Calculated properties

According to vdW-DF2, a film, in (0001) orientation, of NbSi<sub>2</sub> (approximately 13 Å thick, with Hf on the outermost Nb sites) has an electronic DOS in a window of about ±0.2 eV centered on the Fermi energy of 0.572 states/eV per atom.
According to DFT-LDA, the TaSi<sub>2</sub>C<sub>3</sub> (11-20) surface in P3m1 (slab thickness = 7.9 Å) (remark: doubtful: it includes the strain energy of another functional's geometry) has a specific surface energy of 2.54 J/m².
At the r2SCAN+D3(BJ) level, arsenic substituting for sulfur (AsS) (site 1 of 4) in InGaSSe in P3m1 (doped with 25% arsenic) shows a theoretical E<sub>gap</sub> (HOMO-LUMO) of 0.000 eV.
According to MACE-MPA-0+D3(BJ) (machine-learned potential), BaSrZr<sub>2</sub>O<sub>6</sub> in Cmcm has a polycrystalline shear modulus in the Voigt-Reuss-Hill approximation of 78.96 GPa, a Hill-averaged Young's modulus of 201.6 GPa, a highest Γ-point phonon frequency of the simulation cell of 760.5 cm⁻¹, a ν (Hill average) of 0.277, a longitudinal wave velocity of the polycrystalline aggregate of 6.698 km s⁻¹ and a speed of sound (shear waves, polycrystal) of 3.721 km s⁻¹.
At the DFT (PBEsol) level, Ge substituting for Si (next to 2 Ir, 3 Ni and 1 Pt) in IrPtNi2Si4 in Pm (6.25% Ge) shows an electronic DOS in a window of about ±0.4 eV centered on the Fermi energy of 0.300 states/eV per atom.
According to DFT (PBEsol), TaNb<sub>2</sub>CN<sub>2</sub> in Imm2 has a cell volume per atom of 10.7 A^3/atom.
Measurements on undoped CaF2 (fluorite, Fm-3m) find a band gap of 12.0 eV. At the HSE06@PBE level, a neutral F vacancy in CaF2 in Fm-3m (24-atom cell) shows a theoretical largest spacing between adjacent energy levels near the Fermi level of 6.884 eV, a theoretical E<sub>gap</sub> (HOMO-LUMO) of 1.413 eV, a total spin moment m<sub>s</sub> of the cell of 1 μB and a maximum local spin moment of 0.029 μB.
According to r2SCAN meta-GGA, MgAl<sub>2</sub>TiO<sub>6</sub> in P-3m1 has a lattice parameter a of 2.998 Å and a c-axis lattice parameter of 13.90 Å.
As measured, bulk PdSe2 (distorted pyrite-type orthorhombic, Pbca) has a band gap of 0.4 eV. At the DFT (PBE) level, the pyrite-type PdSe<sub>2</sub> (100) surface (slab thickness = 6.2 Å) shows a theoretical E<sub>gap</sub> of 0.00 eV.
At the DFT (PBE) level, a neutral aluminum antisite on the phosphorus site (AlP) (site 3 of 3) in Al<sub>8</sub>P<sub>3</sub>As<sub>2</sub>Sb<sub>3</sub> in P3m1 (48-atom supercell) (remark: doubtful: the moment doesn't fit the electron count, so bands are partly filled on this k-mesh) shows a total spin moment m<sub>s</sub> of the cell of 1.689 μB and a maximum local spin moment of 0.123 μB.
Experimentally, CuBr (F-43m) has a formation enthalpy of -104.6 kJ/mol (298 K). According to PW91, gamma-CuBr in F-43m (remark: doubtful: it includes the strain energy of another functional's geometry) has an enthalpy of formation of -0.34 eV/atom.
According to GFN1-xTB (tight binding), ordered AlAs<sub>0.25</sub>P<sub>0.75</sub> in P-43m has a polycrystalline shear modulus in the Voigt-Reuss-Hill approximation of 35.29 GPa, a Hill-averaged Young's modulus of 90.62 GPa, a highest Γ-point phonon frequency of the simulation cell of 380.5 cm⁻¹, a mixing enthalpy with respect to F-43m AlAs and F-43m AlP of -21.69 meV per atom, a ν (Hill average) of 0.284 and a Vickers hardness H<sub>V</sub> from an empirical formula of 5.328 GPa.
Measurements on Ge3N4 (phase not stated) find a formation enthalpy of -15.1 kcal/mol (298 K). According to DFT-LDA, γ-Ge<sub>3</sub>N<sub>4</sub> has an enthalpy of formation of -0.40 eV/atom.
At the DFT (PBE) level, P substituting for C (site 8 of 8) in TiSiC2 in Cm (1 in 24) shows a total spin moment m<sub>s</sub> of the cell of 1 μB and a maximum local spin moment of 0.092 μB.
At the r2SCAN meta-GGA level, a neutral As vacancy (site 2 of 6) in InGaAs2 in P1 (24-atom cell) shows a mean outward relaxation of the nearest neighbours around the defect of -0.134 Å and a maximum host-atom displacement of 0.883 Å.
According to RPBE, the TiCo<sub>2</sub>Mn (110) surface in Fm-3m (slab thickness = 8.0 Å) (remark: doubtful) has a total magnetic moment per atom of 1.03 μ_B/atom.
According to r2SCAN meta-GGA, bismuth substituting for mercury (BiHg) (site 1 of 2) in ordered Cd<sub>0.2</sub>Hg<sub>0.8</sub>Te in F222 (1 out of 12) has a lattice parameter a of 6.662 Å, a cell length b of 6.640 Å, a c-axis lattice parameter of 32.96 Å, a ⟨d<sub>NN</sub>⟩ (dopant site, 4-fold coordination) of 3.048 Å and a relative change in volume per atom of 2.809 %.
According to HSE06@PBE, ZrGeO<sub>4</sub> in Cmmm has a theoretical smallest direct gap of 3.229 eV.
At the DFT (PBEsol) level, germanium substituting for aluminum (GeAl) (site 2 of 2) in In<sub>3</sub>GaAl<sub>2</sub>N<sub>6</sub> in Cm (1 out of 6) shows a lattice parameter a of 12.27 Å, a cell length b of 3.321 Å, a c-axis lattice parameter of 7.991 Å, a ⟨d<sub>NN</sub>⟩ (dopant site, 4-fold coordination) of 1.922 Å and a relative change in volume per atom of 0.977 %.
When undoped LaScO3 (Pnma) is measured, the band gap is 6.0 eV (onset of optical conductivity). At the r2SCAN meta-GGA level, a neutral lanthanum vacancy (VLa) in orthorhombic LaScO<sub>3</sub> (40-atom supercell) shows a theoretical largest spacing between adjacent energy levels near the Fermi level of 4.404 eV and a theoretical E<sub>gap</sub> (HOMO-LUMO) of 0.000 eV.
At the DFT (PBEsol) level, the (001) surface of orthorhombic InS in Pnnm (7.9 Å film) shows an ionisation energy of 5.56 eV.
Measurements on SnO (P4/nmm) find an ionisation energy of 4.65 eV (film, p-type, measured in air, photoelectron spectroscopy in air). According to DFT-LDA, a two-dimensional crystal of romarchite (SnO) (2 monolayers) has an ionisation energy of 4.63 eV.
At the SCAN level, the hcp Cu (0001) surface (slab thickness = 8.3 Å) shows an electronic DOS in a window of about ±0.2 eV centered on the Fermi energy of 0.343 states/eV per atom.
At the PET-OMAD-S+D3(BJ) (machine-learned potential) level, a two-dimensional crystal of TiSn<sub>2</sub>S<sub>6</sub> in C2/m (1 monolayer) shows an enthalpy of formation of -0.71 eV/atom.